Simulation summary

Co4CuPt3Ni6 [P1]
functional: HSE06
net magnetic moment μ: 1.03 μ_B/atom

EuTiO3Cl [C2/m], (100) face, film thickness 9.3 Å
functional: HSE06
net magnetic moment μ: 1.00 μ_B/atom

MnFe5Ni4 [P4mm]
functional: PBEsol
net magnetic moment μ: 1.55 μ_B/atom

GdScGe [I4/mmm]
functional: PBEsol+SOC
net magnetic moment μ: 2.59 μ_B/atom
lab value: saturation moment per atom = 2.333 μB (approximate)

MnCo5 [P4/mmm]
functional: PBEsol
remark: doubtful
net magnetic moment μ: 0.92 μ_B/atom

Hf5Co4Zn [P4/mmm], (110) surface, 4.4 Å film
functional: HISS
net magnetic moment μ: 0.02 μ_B/atom

CoAs2O6 [P-31m]
functional: r2SCAN+rVV10
remark: not the ground state
net magnetic moment μ: 0.33 μ_B/atom

BaMnWO6 [P312], (11-20) face, film thickness 5.1 Å
functional: HSE06
net magnetic moment μ: 0.33 μ_B/atom

FeAgPd5Cu2 [Fmm2]
functional: PBEsol
net magnetic moment μ: 0.47 μ_B/atom

NiAgF2 [R-3m], (11-20) surface, 4.4 Å film
functional: PBEsol
net magnetic moment μ: 0.44 μ_B/atom

FeCo2Ni2 [R3m]
functional: vdW-DF2
net magnetic moment μ: 1.34 μ_B/atom

Co [P6/mmm]
functional: LDA
net magnetic moment μ: 1.56 μ_B/atom
lab value: Co (hcp, P63/mmc): saturation moment per atom = 1.7 μB

BaCaMnCoO5 [I4/mmm]
functional: r2SCAN
net magnetic moment μ: 0.78 μ_B/atom

VTeI [P21/m]
functional: HSEsol
net magnetic moment μ: 0.67 μ_B/atom

Fe3Pt2Pd [P4/mmm]
functional: HSE06
net magnetic moment μ: 1.81 μ_B/atom

ordered Mn2Ga0.5Al2.5 [C2/m], (100) face, film thickness 17.7 Å
functional: PBEsol
net magnetic moment μ: 0.81 μ_B/atom

KCrS2 [P-3m1], (11-20) face, film thickness 3.6 Å
functional: HSEsol
net magnetic moment μ: 0.75 μ_B/atom

MnTiO3 [Pnma], (100) face, film thickness 10.6 Å
functional: r2SCAN
remark: not the ground state
net magnetic moment μ: 1.00 μ_B/atom

KIrF6 [R-3m]
functional: mBEEF
net magnetic moment μ: 0.25 μ_B/atom

Ru2CoCuAl2 [P4/mmm], (110) surface, 6.1 Å film
functional: PBEsol
remark: doubtful
net magnetic moment μ: 0.23 μ_B/atom

FeCo4, (0001) film, about 8 Å thick ({111} on the underlying cubic axes)
functional: vdW-DF2
net magnetic moment μ: 1.93 μ_B/atom

CoNiGe, thin (10-10)-oriented layer, ~11 Å thick, indexed on the ordered crystal's axes, outermost Co replaced by Ir
functional: PBEsol
net magnetic moment μ: 0.04 μ_B/atom

CoNiPt2 [P-1]
functional: WC
net magnetic moment μ: 0.84 μ_B/atom

Co4Pt3 [I4/mmm], (100) face, film thickness 5.3 Å
functional: r2SCAN
remark: doubtful: the cells may differ in a second way, such as a distortion that only some of them made, so their differences needn't come from the stated change
net magnetic moment μ: 1.34 μ_B/atom